DFT results

We ran MS-B86bl on HfNi2Si2 [I4/mmm] ([001] axis strained uniaxially by -1%) and found that its mean density of states in a window of roughly ±0.2 eV centred on E_F is 0.484 states/eV per atom, its strain energy is 0.499 meV per atom and its applied uniaxial stress (σ > 0 for tension) is -1.493 GPa.

We ran HISS on TaIrGe [F-43m] (-2% biaxial strain in the (110) plane) and found that its calculated bandgap energy is 1.76 eV. Measurements on unstrained TaIrGe (cubic half-Heusler (LiAlSi-type), F-43m) find a band gap of 1.64 eV (ceramic, 300 K, UV-vis diffuse reflectance).

We ran rVV10 on Ta2Se [P4/nmm] ([110] axis strained uniaxially by -1.6%) and found that its lowest Γ-point phonon frequency excluding acoustic modes (imaginary reported as negative) is 41.72 cm^-1.

When Ca2O2Cl3 [C2/m] (-3% uniaxial strain along [100], other dimensions held) is calculated with AM05, the mean density of states in a window of roughly ±0.2 eV centred on E_F is 0.649 states/eV per atom.

We ran HSE06 hybrid DFT on EuAg2Si2 [I4/mmm] (remark: without LO-TO splitting) and found that its highest Γ-point phonon frequency is 437 cm^-1.

When TaRh2Al [P4/mmm] is calculated with r2SCAN meta-GGA, the crystallographic density D_x is 11.93 g/cc, the mean nearest-neighbor separation is 2.624 angstrom, the unit-cell parameter a is 2.885 angstrom, the lattice parameter c is 6.920 angstrom and the average of the 12 shortest interatomic distances from the Ta site is 2.819 angstrom.

We ran PET-OMat-S (machine-learned potential) on TaV2Ru [F-43m] and found that its ΔH_f is -0.24 eV/atom.

We ran optB88-vdW on Sr2Pd2Ag [Immm] and found that its mean density of states in a window of roughly ±0.2 eV centred on E_F is 0.332 states/eV per atom.

We ran DFT-LDA on Be2Si2AsP3 [C2] and found that its effective mass of electrons is 0.32 m_e.

We ran r2SCAN meta-GGA on KCdSbCl6 [P312] and found that its direction-averaged optical dielectric constant is 3.090, its polarization-averaged long-wavelength refractive index is 1.758 and its optical birefringence (extraordinary minus ordinary) is -0.161.

When HfSe2I2 [C2/m] is calculated with DFT-LDA (remark: doubtful: it includes the strain energy of another functional's geometry), the ΔH_f is -1.05 eV/atom.

We ran DFT (PBEsol) on Ti4CAs2N [P-3m1] and found that its ΔH_f is -1.22 eV/atom.

We ran AM05 on CaNi2P4 [I4/mmm] and found that its calculated bandgap energy is 0.00 eV.

We ran DFT (PBEsol) on Sc2Zn3Ge [R-3m] and found that its intrinsic resistivity at 300 K is 27.4 micro-ohm cm.

When InTaO4 [Cmmm] (shear strain of +1.5% between the [010] and [100] directions) is calculated with r2SCAN meta-GGA (remark: without LO-TO splitting), the highest Γ-point phonon frequency is 812 cm^-1. When unstrained InTaO4 (P2/c) is measured, the highest zone-centre phonon is 829 cm⁻¹ (powder, Raman scattering).

When K4H2ClBr [P2/m] (at 4 GPa) is calculated with Hartree-Fock, the calculated direct gap E_g,dir is 12.12 eV.

We ran MS0 on MgSnF6 [Fm-3m] and found that its mean atomic volume is 15.3 Å³/atom.

We ran B3PW91 on layered hexagonal MgMoN2 (at 6 GPa) and found that its calculated direct gap E_g,dir is 2.806 eV.

When Cu2HgPbS4 [I-42m] (at 4 GPa) is calculated with r2SCAN meta-GGA, the mean atomic volume is 21.0 Å³/atom.

When Ti2GaP [R-3m] is calculated with DFT-LDA, the mean density of states in a window of roughly ±0.2 eV centred on E_F is 0.628 states/eV per atom and the mean carrier speed at the Fermi energy is 2.357 10⁵ m/s.

When TiIrAl [P-62m] is calculated with MACE-MPA-0 (machine-learned potential), the lowest Γ-point phonon frequency excluding acoustic modes (imaginary reported as negative) is 61.78 cm^-1.

We ran HSE06 hybrid DFT on Zr2VN3 [C2/m] and found that its mean atomic volume is 11.2 Å³/atom.

We ran DFT-LDA on TiMoNiAl [F-43m] and found that its mean density of states in a window of roughly ±0.2 eV centred on E_F is 1.211 states/eV per atom and its mean carrier speed at the Fermi energy is 2.187 10⁵ m/s.

We ran PET-OMat-S (machine-learned potential) on ScHfZnSn [P4mm] (remark: without LO-TO splitting) and found that its highest Γ-point phonon frequency is 187 cm^-1.